Calculated properties

We ran vdW-DF3-opt2 on skutterudite RhSb₃ and found that its c33 is 180 GPa, its c44 is 46.2 GPa and its c66 is 46.2 GPa.
We ran BLYP on hcp Ru in P63/mmc and found that its c33 is 545 GPa, its c44 is 156 GPa and its c66 is 161 GPa. As measured, it has a C33 of 624 GPa (hexagonal, single crystal, 298 K), a C44 of 189.1 GPa and a C66 of 187.4 GPa (hexagonal, single crystal, 298 K).
When Ta₄AlC₃ MAX phase is calculated with vdW-DF2, the c33 is 332 GPa, the c44 is 151 GPa and the c66 is 127 GPa.
We ran optB86b-vdW on RuB2-type OsB₂ and found that its c33 is 760 GPa, its c44 is 193 GPa and its c66 is 191 GPa.
We ran rev-vdW-DF2 on cubic EuF₂ and found that its c33 is 115 GPa, its c44 is 29.1 GPa and its c66 is 29.1 GPa. In the lab, it shows a C44 of 31.7 GPa (fluorite, single crystal, 77 K, ultrasonic).
When rock-salt SnTe in Fm-3m is calculated with rVV10, the c33 is 113 GPa, the c44 is 15.9 GPa and the c66 is 15.9 GPa. As measured, it has a C44 of 9.7 GPa (rock salt, 293 K).
We ran r2SCAN+rVV10 on δ′-LiAl₃ and found that its c33 is 148 GPa, its c44 is 46.1 GPa and its c66 is 46.1 GPa.
When AlB2-type TiB₂ in P6/mmm, No. 191 is calculated with DFT (r2SCAN), the c33 is 464 GPa, the c44 is 266 GPa and the c66 is 305 GPa. Measurements on TiB2 (P6/mmm) find a C33 of 432 GPa (single crystal, dynamic resonance), a C44 of 260 GPa (single crystal, dynamic resonance) and a C66 of 302.7 GPa (resonant ultrasound spectroscopy).
When zircon-type DyVO₄ is calculated with BLYP, the c33 is 283 GPa, the c44 is 44.2 GPa and the c66 is 19.9 GPa. When it is measured, the C66 is 15 GPa.
We ran LAK on filled skutterudite CeOs₄P₁₂ and found that its c33 is 348 GPa, its c44 is 131 GPa and its c66 is 131 GPa.
When fcc Ir is calculated with HSEsol, the c33 is 717 GPa, the c44 is 324 GPa and the c66 is 324 GPa. Measurements on it find a C44 of 256 GPa (fcc, 298 K).
When Ni in Fm3̄m, No. 225 is calculated with RPBE, the c33 is 255 GPa, the c44 is 122 GPa and the c66 is 122 GPa. When Ni (Fm-3m) is measured, the C44 is 124.2 GPa (single crystal, 300 K).
We ran DFT-PBE on halite (NaCl) and found that its c33 is 47.3 GPa, its c44 is 12.4 GPa and its c66 is 12.4 GPa. Experimentally, it has a C44 of 12.6 GPa (rocksalt, single crystal, adiabatic) and a C66 of 12.8 GPa (single crystal).
We ran r2SCAN+D4 on NaBrO3 in P213 and found that its c33 is 66.7 GPa, its c44 is 17.3 GPa and its c66 is 17.3 GPa. In the lab, it shows a C44 of 15 GPa (cubic, single crystal, 298 K).
When alpha-AlO(OH) is calculated with DFT-PBE, the c33 is 241 GPa, the c44 is 90.3 GPa and the c66 is 118 GPa.
When titanium nickel oxide (Ti₄Ni₂O) in Fd3̄m, No. 227 is calculated with optB86b-vdW, the c33 is 270 GPa, the c44 is 67.8 GPa and the c66 is 67.8 GPa.
When half-Heusler TiNiSn in F-43m is calculated with hybrid DFT (HSE06), the c33 is 248 GPa, the c44 is 75.1 GPa and the c66 is 75.1 GPa.
When orthorhombic perovskite NdScO₃ is calculated with optB88-vdW, the c33 is 280 GPa, the c44 is 86.3 GPa and the c66 is 102 GPa.
We ran PBE+U on CoSb3 in Im-3 and found that its c33 is 179 GPa, its c44 is 49.0 GPa and its c66 is 49.0 GPa.
We ran BEEF-vdW on mullite-type Bi₂Ga₄O₉ and found that its c33 is 186 GPa, its c44 is 58.5 GPa and its c66 is 66.2 GPa.
When zinc-blende InAs is calculated with BLYP, the c33 is 61.0 GPa, the c44 is 31.0 GPa and the c66 is 31.0 GPa. When InAs (F-43m) is measured, the C44 is 39.59 GPa (single crystal, 293 K).
When hexagonal WC in P6̄m2, No. 187 is calculated with OFR2, the c33 is 958 GPa, the c44 is 307 GPa and the c66 is 237 GPa. Measurements on it find a C33 of 972 GPa (single crystal, ultrasonic pulse-echo) and a C44 of 328 GPa (single crystal).
When pyrochlore-type La₂Zr₂O₇ is calculated with DFT-PBE, the c33 is 263 GPa, the c44 is 85.0 GPa and the c66 is 85.0 GPa.
We ran vdW-DF3-opt2 on trippkeite (CuAs₂O₄) and found that its c33 is 141 GPa, its c44 is 7.6 GPa and its c66 is 24.2 GPa.